VSnS$_{2}$Se$_{2}$ (space group Pm) was studied in r²SCAN+rVV10, where its density of states within about 0.2 eV of the Fermi level equals 0.437 states/eV per atom, its spin polarisation near the Fermi level equals 66.10 % and its largest spin moment on one atom equals 1.211 μB. Within PET-OMat-S (machine-learned potential), BaSrSi4 (space group P6/mmm) is found to have a bulk modulus of 52 GPa. Ti$_{2}$ZnN (space group P6$_{3}$/mmc) (biaxially strained by +1% in the (0001) plane) was studied in GGA-PBEsol, where its computed band gap equals 0.00 eV. K2NiF4-type dicalcium germanate (space group I4/mmm) (+1.5% axial strain in the [110] direction) was studied in vdW-DF-cx, where its energy relative to the unstrained cell equals 1.688 meV/atom and its uniaxial stress, positive in tension equals 3.031 GPa. An isolated sheet of zirconium disulphide was studied in DFT-LDA, where its ionization energy equals 6.49 eV. Within GGA-PBEsol, LaHfNO$_{2}$ (space group Pmma) is found to have a hole mass (harmonic mean over directions) of 0.580 m_e. Within GGA-PBEsol, NdNiBi (space group F-43m) is found to have a magnetic moment of 1.01 μB per atom. Within HSE12s+SOC, SrHg$_{4}$Ge$_{3}$ (space group P4/mmm) is found to have a density of states within about 0.2 eV of the Fermi level of 0.239 states/eV per atom. Pd$_{7}$Ni$_{2}$Sn$_{2}$Sb (space group P$\bar{3}$m1) (at 12 gigapascals) was studied in GGA-PBEsol, where its computed band gap equals 0.00 eV. Sr$_{2}$PbB$_{3}$P$_{3}$O$_{15}$ (space group C2) was studied in HSE06+BSE, where its binding energy of the lowest direct exciton equals 1.190 eV, its energy of the lowest bright exciton equals 5.824 eV and its refractive index at 589 nm with excitons equals 1.798. Within MACE-MPA-0 (machine-learned potential), ScMnSnN (space group P$\bar{6}$m2) is found to have a shear modulus (Hill average) of 41.12 GPa, a Young's modulus (Hill average) of 104.6 GPa, an elastic constant C11 of 153.5 GPa, an elastic constant C12 of 83.41 GPa, an elastic constant C13 of 27.26 GPa and an elastic constant C33 of 122.8 GPa. Ti$_{3}$Ni$_{4}$Ge$_{4}$ (space group Immm) (biaxially strained by -1% in the (001) plane) was studied in GGA-PBEsol, where its density of states within about 0.4 eV of the Fermi level equals 0.596 states/eV per atom, its energy relative to the unstrained cell equals 3.465 meV/atom and its mean in-plane stress, positive in tension equals -3.459 GPa. Within r²SCAN, NiPt (space group Amm2) (+0.5% axial strain in the [001] direction) is found to have a reflectance at 589 nm of 67.80 %, a refractive index at 589 nm of 2.577, an extinction coefficient at 589 nm of 4.384, a refractive index at 193 nm of 1.292 and an extinction coefficient at 193 nm of 1.610. V$_{5}$Mo$_{3}$ (space group P4/mmm) (-1.2% axial strain in the [001] direction) was studied in r²SCAN, where its mean transverse strain equals 0.372 %. Within rVV10, CCl3F3Si (space group C2/m) is found to have a volume of 20.2 Å³ per atom. Measurements on it find a volume of 21.24 Å³/atom (diffraction). NaScAg$_{2}$Cl$_{6}$ (space group R3) was studied in DD-r²SCANH, where its computed band gap equals 5.81 eV.